First-principles data

According to r2SCAN, Sr2AgInP2H2 (space group P2_1/m, monoclinic) has an atomic volume of 19.8 Å³/atom. According to r²SCAN+U, MgNiO2 (space group R-3m) has an atomic volume of 9.2 Å³/atom. At the r2SCAN level, SrHgZn4 (space group P-6m2, hexagonal) shows an atomic volume of 19.8 Å³/atom. At the r²SCAN+rVV10 level, AlSnSbTe (space group R3m, rhombohedral) shows an atomic volume of 33.7 Å³/atom. At the r2SCAN level, MoFe2Si5 (space group P-4n2) shows an atomic volume of 12.7 Å³/atom. According to r²SCAN+rVV10, InAlP2 (space group I-42d, tetragonal) has an atomic volume of 22.7 Å³/atom. According to r2SCAN, HgZn7Se4S4 (space group P-42m, tetragonal) has an atomic volume of 21.8 Å³/atom. According to r²SCAN+U+rVV10, vanadium tetrafluoride (space group Pmna, orthorhombic) has an atomic volume of 12.1 Å³/atom. Experimentally, VF4 (P21/c) has a volume of 12.83 Å³/atom (diffraction). At the r2SCAN level, zinc germanate (space group I-42d, tetragonal) shows an atomic volume of 12.0 Å³/atom. Experiment gives Zn2GeO4 (R-3) a volume of 13.41 Å³/atom (diffraction). According to r2SCAN, LaAuGe (space group P6_3mc, hexagonal) has an atomic volume of 23.9 Å³/atom. In experiments on LaAuGe (P63mc), the volume is 23.45 Å³/atom (diffraction). At the r2SCAN level, Sc6Fe16Ga7Si (space group Fm-3m, cubic) shows an atomic volume of 14.8 Å³/atom. According to r²SCAN+rVV10, CuGe2P3 (space group Cc) has an atomic volume of 18.9 Å³/atom. At the r²SCAN+U level, V3O3Cl2F (space group I4/m, tetragonal) shows an atomic volume of 16.9 Å³/atom. At the r2SCAN level, Li2NiGa3 (space group P-3m1, trigonal) shows an atomic volume of 13.1 Å³/atom. At the r2SCAN level, Ho2HfO2N2 (space group Pbam, orthorhombic) shows an atomic volume of 12.9 Å³/atom. According to r²SCAN+rVV10, CaY3Te3I2 (space group P3m1, trigonal) has an atomic volume of 32.3 Å³/atom.